GW (G0W0 from LDA) predicts that InScN2 (P3m1, No. 156) (external pressure of 6 GPa) has a theoretical direct band gap of 2.385 eV.
PBEsol gives cadmium metastannate (C2/m, No. 12) (-1.6% (100) biaxial strain) (remark: doubtful) a directional harmonic mean hole mass ⟨1/m_h*⟩⁻¹ of 1.034 mₑ.
MACE-MPA-0 (machine-learned potential) gives Ni2GeSi (P2_1/m, No. 11) an atomic volume of 12.9 Å3/atom.
LDA gives iron(II) selenide (F-43m, No. 216) (remark: not the ground state) a D(E) averaged from about 0.2 eV below to about 0.2 eV above E_F of 1.069 states/eV per atom, a mean carrier speed at the Fermi energy of 3.574 10⁵ m/s, a spin polarization near the Fermi level of 2.60 % and a largest atomic spin magnetic moment of 0.363 Bohr magnetons.
PBE gives GaYN2 (P3m1) (remark: doubtful) a one-third of the trace of the high-frequency dielectric tensor of 7.529.
HSE06@PBE gives rhombohedral GaLaO3 (+1.2% (0001) biaxial strain) a theoretical E_g of 4.65 eV. As measured, unstrained GaLaO3 (Pnma) has a band gap of 4.4 eV.
r2SCAN predicts that MgSiAs2O8 (Amm2, No. 38) (+2% strain applied along the [010] axis) has an atomic volume of 11.3 Å3/atom.
CHGNet 0.3.0 (machine-learned potential) gives tetragonal rutile vanadium dioxide (+2.25% (110) biaxial strain) (remark: doubtful: it relaxed to a cell whose proportions differ from the given one's by over 8%) a strain energy per atom of 13.85 meV per atom and a direction-averaged in-plane stress σ_ip (positive for tension) of 9.771 GPa.
PBE+D3(BJ) predicts that SnWS2Se2 (P3m1, No. 156) has a ρ_calc of 6.945 g cm⁻³, an average nearest-neighbor distance of 2.552 Å, a cell length a of 3.425 Å, a unit cell dimension c of 12.35 Å and a ⟨d_NN⟩ (W site, 6-fold coordination) of 2.519 Å.
optB88-vdW gives WMoTe4 (P-6m2, No. 187) (external pressure of 4.5 GPa) an atomic volume of 24.0 Å3/atom.
HSEsol gives Sc2AlN3 (P-3m1, No. 164) a theoretical E_g of 1.36 eV.
RPBE predicts that LiBaAs (P-6m2, No. 187) (+1.2% (0001) biaxial strain) (remark: without LO-TO splitting) has a highest-frequency Γ mode without LO–TO splitting of 350 cm-1.
PBE gives GaSn (Imm2) (+1% biaxial strain in the (001) plane) a D(E) averaged from about 0.2 eV below to about 0.2 eV above E_F of 0.498 states/eV per atom, a strain energy per atom of 0.994 meV per atom and a direction-averaged in-plane stress σ_ip (positive for tension) of 0.637 GPa.
PBEsol predicts that AgCrSeTe (R3m) (-3% biaxial strain in the (0001) plane) has a relative change in the (0001) interplanar spacing of 5.074 %.
PBE predicts that SnWO5 (I4mm, No. 107) (remark: doubtful) has an electron effective mass of 1.42 mₑ.
PET-MAD-S 1.6+D3(BJ) (machine-learned potential) gives indium monosulfide (C2/m, No. 12) (+1% (001) biaxial strain) a wavenumber of the lowest-lying optical phonon at the Brillouin zone centre (negative if imaginary) of 53.55 cm-1.
PET-OMAD-S (machine-learned potential) gives Heusler LiNi2Sn (-1% (110) biaxial strain) a strain energy per atom of 1.656 meV per atom and a direction-averaged in-plane stress σ_ip (positive for tension) of -2.096 GPa.
revPBE predicts that zincblende SiSn (+2% strain applied along the [111] axis) has an atomic volume of 28.9 Å3/atom.
PBE gives In3GaN4 (P3m1, No. 156) (+3.6% (10-10) biaxial strain) a strain energy per atom of 27.17 meV per atom and a direction-averaged in-plane stress σ_ip (positive for tension) of 7.848 GPa.
r2SCAN gives HfZrGe2O8 (C222, No. 21) an atomic volume of 12.3 Å3/atom.
SCAN gives cubic calcium stannate an atomic volume of 12.9 Å3/atom. As measured, CaSnO3 (Pm-3m) has a volume of 12.28 Å³/atom (diffraction).
PBEsol gives CoCuSi4 (R-3m, No. 166) an atomic volume of 13.4 Å3/atom.
PET-MAD-S 1.6 (machine-learned potential) predicts that BAlNSb (Pmm2, No. 25) has an atomic volume of 14.6 Å3/atom.
PBEsol gives TiNiGa (P-62m) a D(E) averaged from about 0.2 eV below to about 0.2 eV above E_F of 0.603 states/eV per atom.
GLLB-SC gives MgZn3O4 (Cc, No. 9) (-1% (001) biaxial strain) a directional harmonic mean hole mass ⟨1/m_h*⟩⁻¹ of 1.011 mₑ.
MACE-MPA-0 (machine-learned potential) gives MgHgO2 (P3m1) a wavenumber of the lowest-lying optical phonon at the Brillouin zone centre (negative if imaginary) of 41.05 cm-1.
PBE predicts that Fe2RhCo (Cmcm, No. 63) (+3% (001) biaxial strain) has a magnetic moment per atom of 2.17 μB/atom.
r2SCAN gives AuGa3 (Pm-3n) an atomic volume of 17.7 Å3/atom.
rVV10 gives HfSn3Se8 (Cmmm, No. 65) (external pressure of 1 GPa) a D(E) averaged from about 0.4 eV below to about 0.4 eV above E_F of 0.355 states/eV per atom.
PBEsol gives K2InBiI6 (Fm-3m, No. 225) an atomic volume of 46.8 Å3/atom.
PBEsol gives GaCrP (P-62m, No. 189) (+0.8% strain applied along the [1-100] axis) a cell length a of 6.378 Å, a unit cell dimension c of 3.286 Å, a ρ_calc of 6.622 g cm⁻³, an average nearest-neighbor distance of 2.398 Å, a shortest Cr–neighbor distance in the first coordination shell of 2.348 Å and a longest Cr bond length in the first coordination shell of 2.371 Å.
HSE06@PBE gives NaCsGeH6 (F-43m, No. 216) a theoretical direct band gap of 2.087 eV.